First-principles data

formula & symmetry & case & functional & result & experiment \\
\hline
NaSi2N3 & P61 & - & DFT (r2SCAN) & cell volume per atom 10.4 Å³/atom & NaSi2N3 (Cmc21): volume 10.59 Å³/atom (293 K, diffraction) \\
rock-salt neodymium monotelluride (100) on cubic barium sulfide (100) & - & - & r2SCAN+rVV10 & shortest film–substrate distance 2.92 Å; potential step due to the interface dipole 1.01 eV & - \\
InAsSb (Sb content 12.5%)/aluminum antimonide heterojunction (substrate: InAs₀.₈₇₅Sb₀.₁₂₅(110)) & - & - & HSE06 + SOC & Ec(AlSb) - Ec(InAs₀.₈₇₅Sb₀.₁₂₅) 1.44 eV; Ev(InAs₀.₈₇₅Sb₀.₁₂₅) - Ev(AlSb) -0.0694 eV; calculated bandgap of InAs₀.₈₇₅Sb₀.₁₂₅ 0.129 eV; calculated bandgap of AlSb 1.50 eV & - \\
Hf7ZrO16 & P-42m & - & DFT (r2SCAN) & shear elastic modulus 48 GPa; elastic modulus 134 GPa & - \\
AlAsP (P content 37.5%)/germanium heterojunction (substrate: Ge(110)) & - & - & HSE06 + SOC & Ev(AlAs₀.₆₂₅P₀.₃₇₅) - Ev(Ge) -1.38 eV; calculated bandgap of AlAs₀.₆₂₅P₀.₃₇₅ 1.99 eV; calculated bandgap of Ge 0.716 eV & - \\
hexagonal SrAs(101̄0) covered by silica(100) (P4₁2₁2) & - & - & r2SCAN+rVV10 with HSE06 band edges & Ev(SiO₂) - Ev(SrAs) -4.20 eV; Ec(SiO₂) - Ec(SrAs) 2.78 eV & - \\
ZnCdTe (Zn content 43.75%)/magnesium selenide heterojunction (substrate: GaSb(001)) & - & - & HSE06 + SOC & Ec(MgSe) - Ec(Zn₀.₄₃₇₅Cd₀.₅₆₂₅Te) 0.195 eV; Ev(Zn₀.₄₃₇₅Cd₀.₅₆₂₅Te) - Ev(MgSe) 1.69 eV; calculated bandgap of Zn₀.₄₃₇₅Cd₀.₅₆₂₅Te 1.48 eV; calculated bandgap of MgSe 3.36 eV & - \\
Zr2Ti2Cu2O & I4/mmm & - & DFT (r2SCAN) & net magnetization 0.00 μ_B/atom & - \\
Ba2CdSiF2 & P63/mmc & - & hybrid DFT (HSE06) & calculated smallest valence-to-conduction band separation at the same k-point 1.00 eV; calculated fundamental gap including spin–orbit effects 0.85 eV & - \\
I-42m Cu2CdSnS4(001) on Pa-3 PtP2(100) & - & - & r2SCAN+rVV10 with HSE06 band edges & Ev(Cu₂CdSnS₄) - Ev(PtP₂) 0.245 eV; Ec(Cu₂CdSnS₄) - Ec(PtP₂) -0.442 eV & - \\
Zr₂W₃Si (zirconium tungsten silicide) & P4₃32, #212 & (110) slab & DFT (r2SCAN) & WF 4.01 eV & - \\
Ta₂Si (tantalum silicide) & P6₂22, #180 & - & DFT (r2SCAN) & compression modulus 230 GPa & - \\